Calculated properties

compound; space group; system; method; remark; result; experiment
Fe3N; P6322; -; r²SCAN; -; "unit-cell parameter a 4.678 Å; lattice constant c 4.292 Å; mass density 7.413 g/cm³; average distance from each atom to its closest neighbor 1.911 Å"; a = 2.7 Å (hexagonal, hcp iron subcell), density = 7.353 g/cm³ (X-ray density)
CaGeTe2; R-3m; -; mTASK; -; computed band-gap energy 2.08 eV; -
Ag2RuBr6; R-3; -; r²SCAN; -; net spin moment 0.22 μB/atom; -
CuAu-I-type MnPd; -; uniaxially strained by +1% along [001]; rSCAN; -; "DOS near E_F (about ±0.4 eV) 0.337 states/eV per atom; largest local magnetic moment (spin contribution) 4.119 Bohr magnetons"; unstrained MnPd (CuAuI type, P4/mmm): ordered moment = 4.4 μB (for Mn, 298 K, neutron diffraction)
FeTaO4; I-4m2; under biaxial strain of -2.4% in the (001) plane; PET-OMat-S (machine-learned potential); -; V/N 12.7 A^3/atom; -
In4Se3S; Pm; -; r2SCAN+D3(BJ); -; "mass density 5.226 g/cm³; average distance from each atom to its closest neighbor 2.600 Å; unit-cell parameter a 6.910 Å; cell parameter along the b axis 3.992 Å; lattice constant c 8.697 Å; angle between the a and c axes of the conventional cell 105.3 degrees"; -
MgCd3Hg2Te6; P3m1; -; AM05; doubtful: the gap is so narrow that the bands may be crossed or inverted; computed direct band gap 0.104 eV; -
Cd2Zn2TeS3; Cm; -; GGA-PBEsol; -; V/N 23.9 A^3/atom; -
TiPtIn; P63/mmc; -; HSE; -; computed band-gap energy 0.00 eV; -
MgZn5S3Se3; P3m1; +2.4% (0001) biaxial strain, out-of-plane dimension fixed; DFT-LDA; -; computed direct band gap 1.319 eV; -
AgCd2GaS4; Pmn21; -; r²SCAN; -; computed direct band gap 1.587 eV; band gap = 2.15 eV (300 K)
LiNbSe3; R3c; -; HSE; -; computed direct band gap 1.404 eV; -
SrAg6F8; R-3; -; PET-MAD-S 1.6 (machine-learned potential); -; "Hill shear modulus 10.76 GPa; Hill-averaged Young's modulus 30.51 GPa; C11 72.07 GPa; C12 54.45 GPa; C13 58.39 GPa; C33 75.95 GPa"; -
B2 TiRu; Pm-3m; -; GGA-PBEsol; -; incompressibility 234 GPa; -
Ru5Ge; P-3m1; on the lattice of Fe5Ge; PET-OMat-S (machine-learned potential); -; frequency of the lowest Γ-point optical mode (negative values denote imaginary frequencies) -143.8 1/cm; -
NaLiAl2Se4; I-4; -; GGA-PBEsol; -; computed direct band gap 2.804 eV; -
BaIr2Cu; R3m; under biaxial strain of -2.4% in the (0001) plane; r²SCAN; -; frequency of the lowest Γ-point optical mode (negative values denote imaginary frequencies) 55.04 1/cm; -
NbZrN; P4/nmm; -; vdW-DF3-opt2; -; DOS near E_F (about ±0.2 eV) 0.677 states/eV per atom; -
TaNb3AsBi3; Pmm2; -; HISS+SOC; -; V/N 21.0 A^3/atom; -
La2SSeH2; P-3m1; with the lattice vectors of Y2SSeH2; SCAN; -; computed direct band gap 2.694 eV; -
Y3FeZn2; P4/mmm; -; DFT-LDA; -; "DOS near E_F (about ±0.2 eV) 1.148 states/eV per atom; spin polarization P close to the Fermi level -32.74 %; largest local magnetic moment (spin contribution) 1.353 Bohr magnetons"; -
Hg3Zn2Se5; R3m; -; Stillinger-Weber (force field); -; "Hill shear modulus 21.92 GPa; Hill-averaged Young's modulus 58.38 GPa; C11 96.21 GPa; C12 45.38 GPa; C13 38.26 GPa; C33 85.36 GPa"; -
CdGe2O5; C2/c; -; optB88-vdW; doubtful: it includes the strain energy of another functional's geometry; ΔH_f -1.55 eV/atom; -
HgMn4S2Te3; R3m; with the lattice vectors of HgZn4S2Te3; GGA-PBEsol; -; "DOS near E_F (about ±0.2 eV) 0.629 states/eV per atom; spin polarization P close to the Fermi level -32.90 %; largest local magnetic moment (spin contribution) 4.189 Bohr magnetons"; -
MnPb2; I4/mcm; sheared by +4.5% between the [110] and [001] axes; GGA-PBEsol; -; "DOS near E_F (about ±0.2 eV) 0.680 states/eV per atom; largest local magnetic moment (spin contribution) 3.511 Bohr magnetons; strain energy 3.298 meV atom⁻¹; shear stress σ_s 1.029 GPa"; -
MgPtTe; F-43m; -; PET-MAD-S 1.6 (machine-learned potential); -; "Hill shear modulus 27.98 GPa; Hill-averaged Young's modulus 76.17 GPa; C11 123.0 GPa; C12 75.70 GPa; C44 31.32 GPa; Poisson's ratio (Voigt–Reuss–Hill average) 0.361"; -
Cd2LaZn3; P6/mmm; with the lattice vectors of Mg2LaZn3; GGA-PBEsol; -; electron-phonon resistivity at 300 K 92.2 μΩ cm; -
BiSAt; P21/m; -; r2SCAN+rVV10; doubtful: it includes the strain energy of another functional's geometry; ΔH_f -0.55 eV/atom; -
Cd5S2Se2Te; R3m; -; PET-OMat-S+D3(BJ) (machine-learned potential); -; ΔH_f -0.54 eV/atom; -
Pt2Au; I4/mmm; on the lattice of Pt2Pd; r²SCAN; -; "average distance from each atom to its closest neighbor 2.744 Å; average distance from the Au site to its 12 nearest neighbors 2.793 Å"; -
BaCu2; Cmmm; -; SevenNet-0 (machine-learned potential); -; highest zone-center phonon frequency of the computed cell 147.0 1/cm; -
NbMo2RuN4; P3m1; -; HSE12s; -; computed band-gap energy 0.00 eV; -